Simulation summary

crystal & symmetry & case & functional & remark & result & experiment \\
\hline
ordered Mg0.5Zn0.5SiO3 & C2/c & - & PBEsol & - & V/N 10.9 A^3/atom & - \\
FeRe2B2 & P4/mbm & - & r2SCAN & - & V/N 9.9 A^3/atom & - \\
PbIn2P2 & Cmcm & - & PBEsol & - & longest In–neighbour distance in the first coordination sphere 3.225 Å & - \\
Pt4MoTaSi6 & Pm & -0.8% [001] uniaxial strain & PBE & - & longest Ta–neighbour distance in the first coordination sphere 2.975 Å; avg. transverse strain ε_T 0.227 % & - \\
wurtzite AlN & P63mc & +2.4% biaxial strain in the (0001) plane & PBE+D4 & without LO-TO splitting & highest phonon wavenumber at q = 0 (without LO–TO splitting) 709 cm-1 & AlN (F-43m): highest zone-centre phonon 646 cm⁻¹ (film, infrared spectroscopic ellipsometry) \\
Fe2ZrO5 & Cmcm & - & PBE+U & - & largest local magnetic moment (spin contribution) 4.300 μ_B & - \\
NiPdPtCo & Pm & (001)-plane biaxial strain: +0.5% & EAM (force field) & - & V/N 12.9 A^3/atom & - \\
In2Sc5N7 & R-3m & - & MACE-MPA-0 (machine-learned potential) & - & elastic tensor component C44 96.10 GPa; Poisson's ratio (Voigt–Reuss–Hill average) 0.236; longitudinal sound velocity v_l (polycrystalline) 7.769 km s⁻¹; polycrystalline transverse sound velocity 4.569 km s⁻¹; θ_D from elastic constants 659.8 K & - \\
Li3As & P63/mmc & - & GW (G₀W₀@PBE) & - & computed band gap E_g 1.21 eV & - \\
SnSi5 & P3m1 & - & PBE+rVV10L & without LO-TO splitting & highest phonon wavenumber at q = 0 (without LO–TO splitting) 479 cm-1 & - \\
ordered In0.5Ga0.5S & Pmn21 & using the InGaSe2 cell parameters & PBEsol0 & - & computed band gap E_g 2.74 eV & - \\
Sr3TeO6 & R-3 & - & LDA+U & - & harmonic mean of the directional hole effective masses 1.918 m0 & - \\
Ga4As3Sb & Pmm2 & - & RPBE & - & V/N 26.6 A^3/atom & - \\
Sn3Sr2BaO9 & P-3m1 & - & MACE-MPA-0 (machine-learned potential) & - & compression modulus 137 GPa & - \\
ordered Ge0.5Sn0.5P0.5Sb0.5 & R3m & - & PBE+D3(BJ) & - & V/N 29.7 A^3/atom & - \\
Ge2As2Te5 & P-3m1 & +1% uniaxial strain along [11-20] & HSE06@PBE & doubtful: the step to a band edge, which was taken from another method's bands, may not hold here & computed direct gap E_g,dir 0.558 eV & - \\